Simulation summary

Task: estimate the SOGGA11 result for CoWAs2 (P63/mmc) (lattice fixed to that of CoWP2).
Answer: density of states within about 0.2 eV of the Fermi level 0.475 states/eV per atom

Q: What does r²SCAN-L give for IrAl2 (Fm-3m) (-1% uniaxial strain along [111])?
A: The density of states within about 0.2 eV of the Fermi level is 0.422 states/eV per atom, the mean Fermi velocity is 8.441 10⁵ m/s, the energy relative to the unstrained cell is 0.743 meV/atom and the uniaxial stress, positive in tension is -1.449 GPa.

Task: estimate the DFT (r2SCAN) result for CaLi2Ga (Fm-3m).
Answer: density of states within about 0.2 eV of the Fermi level 0.662 states/eV per atom, mean Fermi velocity 3.896 10⁵ m/s, shear modulus (Hill average) 14.88 GPa, Young's modulus (Hill average) 38.55 GPa, Poisson's ratio (Hill average) 0.295 and longitudinal speed of sound in a polycrystal 4.439 km/s

Q: What does r²SCAN+rVV10 give for Fe2B (I4/mcm) ((001) plane strained biaxially by +1.2%)?
A: The density of states within about 0.2 eV of the Fermi level is 0.477 states/eV per atom, the spin polarisation near the Fermi level is -54.82 % and the largest spin moment on one atom is 2.459 μB.
Measurements on unstrained Fe2B (tetragonal CuAl2-type, I4/mcm) find an ordered moment of 1.9 μB (for Fe).

Q: What does optB88-vdW give for Pt2Ni3Al5 (C2/m)?
A: The density of states within about 0.2 eV of the Fermi level is 0.381 states/eV per atom.

Task: estimate the DFT-PBEsol result for Ba2MnSO6 (P4/mmm) (remark: not the ground state).
Answer: density of states within about 0.2 eV of the Fermi level 0.124 states/eV per atom, spin polarisation near the Fermi level 21.34 % and largest spin moment on one atom 3.087 μB

Q: What does DFT-PBEsol give for W2Ru5Co (Amm2)?
A: The density of states within about 0.2 eV of the Fermi level is 0.904 states/eV per atom, the shear modulus (Hill average) is 180.2 GPa, the Young's modulus (Hill average) is 458.2 GPa, the Poisson's ratio (Hill average) is 0.271, the longitudinal speed of sound in a polycrystal is 6.324 km/s and the transverse speed of sound in a polycrystal is 3.543 km/s.

Task: estimate the DFT (LDA) result for NiAs-type PtSn (P63/mmc).
Answer: density of states within about 0.2 eV of the Fermi level 0.355 states/eV per atom, mean Fermi velocity 9.955 10⁵ m/s, shear modulus (Hill average) 48.09 GPa, Young's modulus (Hill average) 131.2 GPa, elastic constant C11 199.8 GPa and elastic constant C12 154.6 GPa

Q: What does DFT (r2SCAN) give for MnB4 (Immm) (+2.4% biaxial strain in the (100) plane, other dimensions held)?
A: The density of states within about 0.2 eV of the Fermi level is 0.103 states/eV per atom, the spin polarisation near the Fermi level is -17.82 %, the largest spin moment on one atom is 0.747 μB, the energy relative to the unstrained cell is 20.33 meV/atom and the mean in-plane stress, positive in tension is 17.97 GPa.

Q: What does DFT (r2SCAN) give for CoCuIn (I4mm) (at 8 GPa)?
A: The density of states within about 0.2 eV of the Fermi level is 0.474 states/eV per atom and the mean Fermi velocity is 3.992 10⁵ m/s.

Task: estimate the hybrid DFT (HSE06) result for TiNb2Pt4Al (R-3m).
Answer: density of states within about 0.2 eV of the Fermi level 0.501 states/eV per atom

Task: estimate the DFT-PBEsol result for Y2Pt4ZnPb3 (P-4m2) (lattice fixed to that of Y2Pt4ZnGa3).
Answer: density of states within about 0.2 eV of the Fermi level 0.506 states/eV per atom

Task: estimate the hybrid DFT (HSE06) result for FeCu (P4/mmm).
Answer: density of states within about 0.2 eV of the Fermi level 0.288 states/eV per atom, spin polarisation near the Fermi level -30.75 % and largest spin moment on one atom 3.066 μB
Experiment gives Fe0.5Cu0.5 (alloy, Fm-3m) an ordered moment of 2.35 μB (for Fe, low-temperature saturation magnetization).

Q: What does DFT (r2SCAN) give for Ca3RhCu (P21/m) ((100) plane strained biaxially by -0.8%) (remark: doubtful)?
A: The density of states within about 0.2 eV of the Fermi level is 0.356 states/eV per atom.

Task: estimate the HISS result for Ni7Co (R-3m) (lattice fixed to that of Mn7Co) (remark: doubtful: the cell isn't fully relaxed).
Answer: density of states within about 0.2 eV of the Fermi level 0.486 states/eV per atom, spin polarisation near the Fermi level -40.66 % and largest spin moment on one atom 2.045 μB

Q: What does DFT (r2SCAN) give for Ag6InSb (I4/mmm)?
A: The density of states within about 0.2 eV of the Fermi level is 0.248 states/eV per atom.